Computed values

Calculations on a sheet of MoO3 with WC yield an E_vac − E_CBM of 6.78 eV.

With PW91, we obtain for Al2Co4NbTi (space group Pmm2) an average DOS within approximately ±0.2 eV of the Fermi level of 0.922 states/eV per atom.

With DFT-PBE, we obtain for ZnGeO3 (space group C2/m) a cell volume per atom of 11.0 Å³/atom.

With PET-OMAD-S (machine-learned potential), we obtain for Ru2Mg3 (space group P4_132) (-0.5% biaxial strain in the (001) plane) a cell volume per atom of 16.2 Å³/atom. Experiment gives unstrained Ru2Mg3 (P4132) a volume of 16.68 Å³/atom (293 K, diffraction).

With DFT-PBE, we obtain for Li4NCl (space group R-3m) (-3% biaxial strain in the (0001) plane) (remark: doubtful) a hole effective mass (harmonic mean over directions) of 0.990 m0.

Calculations on ordered Mg0.5Hg0.5Se (space group P4/mmm) (at 1.5 GPa) with DFT-PBE yield a cell volume per atom of 22.4 Å³/atom.

With HSE06@PBE, we obtain for Mo4SSe7 (space group P3m1) (-1.6% biaxial strain in the (0001) plane) a theoretical energy band gap of 1.08 eV.

Calculations on Sn2SrPbO6 (space group Fm-3m) with DFT-PBEsol (remark: doubtful: it includes the strain energy of another functional's geometry) yield a formation energy from the elements of -1.81 eV atom⁻¹.

Calculations on Zn6SSe5 (space group Cm) with Stillinger-Weber (force field) yield a Voigt–Reuss–Hill shear modulus of 29.69 GPa, a VRH-averaged elastic modulus E of 78.07 GPa, a VRH Poisson's ratio of 0.315, an isotropic aggregate V_P of 4.647 km/s, a polycrystalline transverse sound velocity of 2.417 km/s and a θ_D from elastic constants of 286.1 K.

Calculations on MoCr2TiN4 (space group Pmm2) with DFT-PBEsol (remark: doubtful: the average over energy may be far from the value at the Fermi level itself, and can even change the other way) yield an average DOS within approximately ±0.2 eV of the Fermi level of 0.451 states/eV per atom.

Calculations on Hf2ZrNb2N5 (space group I4mm) (+1.6% biaxial strain in the (100) plane, other dimensions held) with DFT-PBE yield an average DOS within approximately ±0.2 eV of the Fermi level of 0.370 states/eV per atom and an average in-plane normal stress (+ tensile, − compressive) of 9.490 GPa.

Calculations on ordered MnHg0.5Cd0.5 (space group Fm-3m) (+2.4% uniaxial strain along [111]) with DFT-PBE yield a magnetization M of 0.00 μB/atom.

With DFT-PBEsol, we obtain for Zn6MgO7 (space group R3m) (+3% biaxial strain in the (0001) plane) an out-of-plane strain normal to (0001) of -2.465 %.

With DFT-PBEsol, we obtain for MoCo3GeSi3 (space group R3) (at 2 GPa) a cell volume per atom of 11.9 Å³/atom.

With DFT-PBEsol, we obtain for Mn2ReSi (space group Fm-3m) (remark: without LO-TO splitting) a highest-frequency Γ mode without LO–TO splitting of 325 cm^-1.

With MACE-MPA-0 (machine-learned potential), we obtain for Pd3NiSi4 (space group R3) (remark: without LO-TO splitting) a highest-frequency Γ mode without LO–TO splitting of 300 cm^-1.

With GLLB-SC, we obtain for InSc2N3 (space group I4/mmm) (-0.75% uniaxial strain along [110]) a theoretical energy band gap of 1.94 eV.

Calculations on Ga2ZnSe4 (space group C2) with DFT-PBEsol yield a unit-cell parameter a of 7.792 Å, a lattice parameter b of 10.89 Å, a c-axis length of 5.510 Å, a mass per unit volume of 5.229 g/cm^3 and a mean nearest-neighbor separation of 2.435 Å. Experiment gives Ga2ZnSe4 (phase not stated) a density of 5.21 g/cm³ (structure assignment uncertain).

Calculations on AlGa2In3P6 (space group Cm) (-1% uniaxial strain along [100]) with PET-MAD-S 1.6+D3(BJ) (machine-learned potential) yield a total energy per atom referenced to zero strain of 0.885 meV/atom and a σ_uniaxial (tensile > 0) of -1.251 GPa.

With r²SCAN+rVV10, we obtain for SnCdO2 (space group P4mm) a cell volume per atom of 17.2 Å³/atom.

Calculations on VTaN2 (space group P-6m2) (-1.2% biaxial strain in the (10-10) plane) with DFT-PBE (remark: doubtful) yield an average DOS within approximately ±0.2 eV of the Fermi level of 0.095 states/eV per atom.

Calculations on Pb2Ge5Si5 (space group P3m1) (-0.8% biaxial strain in the (0001) plane) with DFT-PBEsol yield a cell volume per atom of 23.8 Å³/atom.

With PBE+D3(BJ), we obtain for HgClI (space group P-4m2) a formation energy from the elements of -0.62 eV atom⁻¹.

Calculations on InAlSc4N6 (space group Pm) with DFT (r2SCAN) yield a cell volume per atom of 11.1 Å³/atom.

Calculations on Mo2W (space group Fmmm) with DFT (r2SCAN) yield a lowest Γ-point phonon frequency excluding acoustic modes (imaginary reported as negative) of 131.5 cm^-1.

With PBE+D3(BJ), we obtain for Hf2S2SeTe (space group Pm) a theoretical energy band gap of 0.00 eV.

With SevenNet-0 (machine-learned potential), we obtain for ScAlN2 (space group P3m1) a cell volume per atom of 12.5 Å³/atom.

With MACE-MPA-0 (machine-learned potential), we obtain for SnMgLu2O6 (space group P4/mmm) a cell volume per atom of 12.2 Å³/atom.

With DFT (r2SCAN), we obtain for ordered Ga0.5Al0.5Bi (space group P-4m2) (+2% uniaxial strain along [001]) a total energy per atom referenced to zero strain of 1.814 meV/atom and a σ_uniaxial (tensile > 0) of 0.939 GPa.

Calculations on W4SeTe7 (space group Pm) (+3% biaxial strain in the (001) plane) with DFT (r2SCAN) yield an average DOS within approximately ±0.4 eV of the Fermi level of 0.288 states/eV per atom.

With MACE-MPA-0+D3(BJ) (machine-learned potential), we obtain for cubic Ag2O (space group Pn-3m) (remark: without LO-TO splitting) a highest-frequency Γ mode without LO–TO splitting of 518 cm^-1. Experiment gives it a highest zone-centre phonon of 540 cm⁻¹ (powder, 300 K, far-infrared absorption).

Calculations on 3R-WS2 (space group R3m) with SevenNet-l3i5+D3(BJ) (machine-learned potential) yield a cell volume per atom of 17.3 Å³/atom. Measurements on it find a volume of 17.74 Å³/atom (diffraction).